Computed values

## La1 S4 V1 (P-1)
r2SCAN+rVV10 results
remark: the magnetic order is undecided
largest local moment: 1.12 μ_B
spontaneous magnetization: 0.09 T
magnitude of the spin polarisation of the Fermi-level density of states: 19 %
energy advantage of parallel spin alignment over the best alternative arrangement: 0.0 meV per magnetic atom

## Cu1 Ni1 O2 (Cmcm)
r2SCAN+U results
largest local moment: 1.64 μ_B
spontaneous magnetization: 0.00 T

## Co1 Pd2 Zr1 (P42/mmc)
DFT-r2SCAN results
largest local moment: 1.85 μ_B
spontaneous magnetization: 0.31 T
magnitude of the spin polarisation of the Fermi-level density of states: 43 %
energy advantage of parallel spin alignment over the best alternative arrangement: 10 meV per magnetic atom

## LiNiPO4 (Pnma)
DFT-HSE06 results
largest local moment: 1.74 μ_B
spontaneous magnetization: 0.00 T
energy advantage of parallel spin alignment over the best alternative arrangement: -7 meV per magnetic atom
observed: ordered moment 2.2 μB (olivine, for Ni)

## Bi2 Ir1 Te6 V1 (P-1)
r2SCAN+rVV10 results
remark: the magnetic order is undecided
largest local moment: 2.14 μ_B
spontaneous magnetization: 0.08 T
magnitude of the spin polarisation of the Fermi-level density of states: 37 %

## Cu1 Hf2 O5 (P21/c)
DFT-r2SCAN results
largest local moment: 0.64 μ_B
spontaneous magnetization: 0.00 T
energy advantage of parallel spin alignment over the best alternative arrangement: -21 meV per magnetic atom

## Ti2W5Fe6 (R-3m)
DFT (LDA) results
remark: the magnetic order is undecided
largest local moment: 0.55 μ_B
spontaneous magnetization: 0.00 T
magnitude of the spin polarisation of the Fermi-level density of states: 0.00 %
energy advantage of parallel spin alignment over the best alternative arrangement: -3 meV per magnetic atom

## Mn1 O3 Ti17 (R3m)
DFT-r2SCAN results
largest local moment: 3.83 μ_B
spontaneous magnetization: 0.00 T
magnitude of the spin polarisation of the Fermi-level density of states: 0.00 %
energy advantage of parallel spin alignment over the best alternative arrangement: -38 meV per magnetic atom

## Co1 Fe6 Ga1 Rh4 (P2/m)
DFT-r2SCAN results
largest local moment: 3.31 μ_B
spontaneous magnetization: 1.77 T
magnitude of the spin polarisation of the Fermi-level density of states: 1 %
energy advantage of parallel spin alignment over the best alternative arrangement: 103.7 meV per magnetic atom

## InIrO (P1)
DFT-r2SCAN results
largest local moment: 0.11 μ_B
spontaneous magnetization: 0.00 T
magnitude of the spin polarisation of the Fermi-level density of states: 3 %
energy advantage of parallel spin alignment over the best alternative arrangement: 47 meV per magnetic atom

## Cu3 Pd9 Rb8 S16 (Cm)
r2SCAN+rVV10 results
largest local moment: 0.35 μ_B
spontaneous magnetization: 0.00 T
energy advantage of parallel spin alignment over the best alternative arrangement: -9.2 meV per magnetic atom

## Fe8CoP (P63/mmc)
DFT-r2SCAN results
largest local moment: 2.86 μ_B
spontaneous magnetization: 2.22 T
magnitude of the spin polarisation of the Fermi-level density of states: 21 %
energy advantage of parallel spin alignment over the best alternative arrangement: 5 meV per magnetic atom

## Cu2NiO3 (Pmmn)
r2SCAN+U results
largest local moment: 1.66 μ_B
spontaneous magnetization: 0.00 T
energy advantage of parallel spin alignment over the best alternative arrangement: -81 meV per magnetic atom

## ErFe3N4 (Pmn21)
DFT-r2SCAN results
remark: 4f moments left out
largest local moment: 3.12 μ_B
spontaneous magnetization: 0.00 T
magnitude of the spin polarisation of the Fermi-level density of states: 0.00 %

## Co2 Cu3 Y1 (Cmmm)
DFT-r2SCAN results
largest local moment: 1.64 μ_B
spontaneous magnetization: 0.00 T
magnitude of the spin polarisation of the Fermi-level density of states: 0.00 %
energy advantage of parallel spin alignment over the best alternative arrangement: -44 meV per magnetic atom

## Co6 Ga1 (R-3)
DFT-r2SCAN results
largest local moment: 1.82 μ_B
spontaneous magnetization: 1.53 T
magnitude of the spin polarisation of the Fermi-level density of states: 54 %
energy advantage of parallel spin alignment over the best alternative arrangement: 170 meV per magnetic atom

## MgZn2-type UNi2
DFT-r2SCAN results
remark: the magnetic order is undecided
largest local moment: 1.54 μ_B
spontaneous magnetization: 0.00 T
magnitude of the spin polarisation of the Fermi-level density of states: 0.00 %
energy advantage of parallel spin alignment over the best alternative arrangement: -4 meV per magnetic atom
observed: saturation moment per atom 0.0433 μB (Laves phase, 5 K, from approach to saturation fit)

## Co1 Nb1 O6 Sn1 (P2)
r2SCAN+U+rVV10 results
largest local moment: 3.02 μ_B
spontaneous magnetization: 0.00 T
energy advantage of parallel spin alignment over the best alternative arrangement: -15 meV per magnetic atom

## FeScGeSe5 (P-1)
r2SCAN+rVV10 results
largest local moment: 3.54 μ_B
spontaneous magnetization: 0.00 T
magnitude of the spin polarisation of the Fermi-level density of states: 0.00 %
energy advantage of parallel spin alignment over the best alternative arrangement: -90 meV per magnetic atom

## C2 Ce1 Fe1 (Cc)
DFT-r2SCAN results
largest local moment: 1.45 μ_B
spontaneous magnetization: 0.00 T

## Cu1 Hf1 Ni1 O4 (P4/nmm)
r2SCAN+U results
remark: the magnetic order is undecided
largest local moment: 1.54 μ_B
spontaneous magnetization: 0.15 T
magnitude of the spin polarisation of the Fermi-level density of states: 100 %
energy advantage of parallel spin alignment over the best alternative arrangement: -9 meV per magnetic atom

## TmTe (I41md)
DFT-r2SCAN results
remark: 4f moments left out
largest local moment: 0.26 μ_B
spontaneous magnetization: 0.00 T
magnitude of the spin polarisation of the Fermi-level density of states: 0.00 %
energy advantage of parallel spin alignment over the best alternative arrangement: -14 meV per magnetic atom

## Cr4Si (R-3m)
DFT-r2SCAN results
largest local moment: 1.59 μ_B
spontaneous magnetization: 0.00 T
magnitude of the spin polarisation of the Fermi-level density of states: 0.00 %
energy advantage of parallel spin alignment over the best alternative arrangement: -78 meV per magnetic atom

## Ti2VMoTe5 (P21/m)
r2SCAN+rVV10 results
remark: the magnetic order is undecided
largest local moment: 2.39 μ_B
spontaneous magnetization: 0.03 T
magnitude of the spin polarisation of the Fermi-level density of states: 31 %
energy advantage of parallel spin alignment over the best alternative arrangement: -3 meV per magnetic atom